Simulation summary

| Formula | Symmetry | System | Functional | Mean atomic volume [Å³/atom] | experimental value |
|---|---|---|---|---|---|
| Ti2Nb4O2N5 | P-3m1, #164 | - | r2SCAN | 11 | - |
| DyRu2SiC | Cmcm, #63 | - | r2SCAN | 15 | - |
| KNi5TlS2 | P4/mmm, #123 | - | PBE | 16 | - |
| NaTlHgF6 | I4mm | - | r2SCAN | 14 | - |
| AcZn3P3 | Pnma, #62 | - | r2SCAN+rVV10 | 20 | - |
| Rb2GeCl6 | Fm-3m, #225 | - | vdW-DF-cx | 27 | - |
| LaNbSi | P4/nmm, #129 | - | r2SCAN | 23 | - |
| γ-Ga | Cmcm | - | r2SCAN | 18 | volume = 18.63 Å³/atom (220 K, diffraction) |
| Pd9P | Cm, #8 | - | r2SCAN | 15 | - |
| RbLaPt4 | F-43m, #216 | - | r2SCAN+rVV10 | 20 | - |
| ZnGa7Te8 | R3m, #160 | - | r2SCAN | 31 | - |
| Sr2CoTaO6 | Fm-3m, #225 | - | r2SCAN+U | 12 | - |
| NiZr2S4 | P-3m1, #164 | - | r2SCAN | 19 | - |
| BaCdGeS4 | Ama2, #40 | - | PBEsol | 26 | - |
| CeNi2Ge2 | I4/mmm | - | r2SCAN | 17 | - |
| Rh4Cu2Ge2H | C2, #5 | no spin | r2SCAN | 12 | - |
| BeB2O4 | R-3, #148 | - | r2SCAN | 7 | - |
| SrLa3Sb2 | P4/nmm, #129 | - | PBE | 34 | - |
| OsBe | Pm-3m | - | r2SCAN | 11 | - |
| CuRhSnS4 | Imma, #74 | - | r2SCAN | 19 | - |
| Li2PdO3 | C2/m, #12 | - | r2SCAN | 9 | - |
| YRh2 | Fd-3m | - | PBE | 18 | volume = 17.29 Å³/atom (diffraction) |
| CaZnF4 | I41/a, #88 | - | r2SCAN | 13 | volume = 13.00 Å³/atom (diffraction) |
| YBF | P-3m1, #164 | - | r2SCAN+rVV10 | 14 | - |